Computed values

palladium germanide (Pd13Ge2) [P-1, no. 2] | r2SCAN | volume: 15.0 Å³ per atom
intermetallic Fe5Ir3 [Cmmm, no. 65] | r2SCAN | volume: 13.2 Å³ per atom
tungsten iron boride (W2FeB2) [P4/mbm, no. 127] | r2SCAN | volume: 10.5 Å³ per atom
Pb15Zr16TiO48 [P1] | r2SCAN | volume: 14.5 Å³ per atom
intermetallic SrZn [Pnma, no. 62] | r2SCAN | volume: 31.4 Å³ per atom
cobalt zirconium telluride (CoZr32Te31) [Cm, no. 8] | r2SCAN | volume: 24.7 Å³ per atom
CaCd8Zn7Te12Se4 [P1, no. 1] | HSEsol | volume: 30.0 Å³ per atom
chalcopyrite Ga0.5Al0.5N | r2SCAN+rVV10 | volume: 10.8 Å³ per atom
FeSn4 [P4/mmm] | r2SCAN | volume: 24.2 Å³ per atom
calcium lanthanum oxide (Ca3LaO4) [C2/m, no. 12] | r2SCAN | volume: 14.7 Å³ per atom
barium manganese bismuth oxide (Ba2Mn2Bi2O) [P6_3/mmc, no. 194] | r2SCAN | volume: 28.9 Å³ per atom [expt.: volume 28.68 Å³/atom (diffraction)]
Cu16AsP15N32 [I-4, no. 82] | r2SCANh | volume: 9.6 Å³ per atom